Simulation summary

In experiments on unstrained GaP (F-43m), the hole mass is 0.6 m_e (single value). With GGA-PBE, we obtain for zinc-blende GaP (+1% equibiaxial strain in (001), other strain components zero) a hole mass (harmonic mean over directions) of 0.205 m_e.
Experiment gives VNi2 (Immm) a volume of 11.57 Å³/atom (diffraction). Calculations on Pt2Mo-type VNi2 (#71) with DFT-LDA yield a volume of 10.7 Å³ per atom.
Calculations on HfZrTiN3 (#107) with SevenNet-0 (machine-learned potential) yield a volume of 11.3 Å³ per atom.
Experimentally, BP (F-43m) has a = 4.538 Å (zinc blende, single crystal, 100 K, single-crystal XRD) and a density of 2.9 g/cm³ (cubic, 298 K). With GGA-PBEsol, we obtain for c-BP a lattice constant a of 4.521 Å, a density of 3.004 g/cm³, a mean distance to the nearest neighbour of 1.957 Å and a mean distance from B to its 4 nearest neighbours of 1.957 Å.
With GGA-PBE, we obtain for TiTaGe2 (R-3m) a lowest optical phonon at the zone centre (negative if imaginary) of 134.4 cm⁻¹.
Measurements on InN (wurtzite, P63mc) find an electron mobility of 3200 cm²/(V s) (298 K, low doping). Measurements on unstrained InN (wurtzite, P63mc) find a hole mobility of 30 cm²/(V s) (300 K). With PBEsol on HSE06 bands + SOC, we obtain for wurtzite InN (#186) (+3% biaxial strain parallel to (0001)) an electron mobility at 300 K (mean over directions) of 5277 cm²/(V s), an electron mobility at 300 K (in the strained plane, on average) of 5823 cm²/(V s), an electron mobility at 300 K (normal to the strained plane) of 4183 cm²/(V s), a hole mobility at 300 K (mean over directions) of 83.63 cm²/(V s), a hole mobility at 300 K (in the strained plane, on average) of 49.01 cm²/(V s) and a hole mobility at 300 K (normal to the strained plane) of 152.9 cm²/(V s).
With GGA-PBEsol, we obtain for Pt2Si (I4/mmm) (at 5 GPa) an elastic Debye temperature of 295.9 K.
With GGA-PBEsol, we obtain for NbMo3 (Cmmm) a bulk modulus of 254 GPa.